Simulation summary

TiPS3 (R-3), on the lattice of TiPSe3 | PBE+D3(BJ) | magnetic moment: 0.14 μB/atom
Y3BiO4Se2 (No. 38), +0.5% biaxial strain in the (010) plane | LDA (remark: doubtful: the k-points may have missed a band edge, or a crossing of bands) | hole mass (harmonic mean over directions): 0.692 m_e
CdNi2O4 (Fd-3m), +1.5% biaxial strain in the (110) plane, other dimensions held | SevenNet-0 (machine-learned potential) | energy relative to the unstrained cell: 2.422 meV/atom | mean in-plane stress, positive in tension: 3.871 GPa
niobium disilicide (No. 139), on the lattice of MoSi2 | SCAN | density of states within about 0.2 eV of the Fermi level: 0.291 states/eV per atom | mean Fermi velocity: 7.314 10⁵ m/s
quartz (silicon dioxide) (No. 154), -0.75% biaxial strain in the (11-20) plane | PBE+D3(BJ) | volume: 12.2 Å³/atom [lab value: unstrained SiO2 (P3221): volume 13.03 Å³/atom (diffraction)]
Cs2Sn2Cl3Br3 (No. 8) | PBE (remark: doubtful: it includes the strain energy of another functional's geometry) | formation energy: -1.37 eV/atom
TiWVC2 (R3m), +3.6% biaxial strain in the (0001) plane | r²SCAN | density of states within about 0.2 eV of the Fermi level: 0.385 states/eV per atom | energy relative to the unstrained cell: 41.12 meV/atom | mean in-plane stress, positive in tension: 15.82 GPa
BC2O (No. 25) | PBEsol | volume: 9.4 Å³/atom
α-stannous oxide (No. 129), +2% biaxial strain in the (001) plane | rVV10 | strain normal to the (001) plane: -1.920 %
rhombohedral BFO, +3% uniaxial strain along [0001] | LDA (remark: not the ground state) | computed band gap: 0.00 eV
iron monoantimonide (No. 63), -0.8% biaxial strain in the (001) plane | PBEsol | volume: 16.6 Å³/atom
wurtzite SiGe (P63mc), +1.2% biaxial strain in the (11-20) plane | Tersoff (force field) | lowest optical phonon at the zone centre (negative if imaginary): 126.6 cm⁻¹
intermetallic Ru7Ir3 (No. 156) | MACE-MPA-0 (machine-learned potential) | volume: 14.0 Å³/atom
tin germanide (SnGe7) (No. 215), on the lattice of SnSi7 | r²SCAN | longitudinal speed of sound in a polycrystal: 5.469 km/s | transverse speed of sound in a polycrystal: 2.992 km/s | elastic Debye temperature: 355.9 K
Hg5S2Se2Te (No. 44) | Stillinger-Weber (force field) | bulk modulus: 55 GPa
Cd2SSe (No. 156) | PBEsol | volume: 26.5 Å³/atom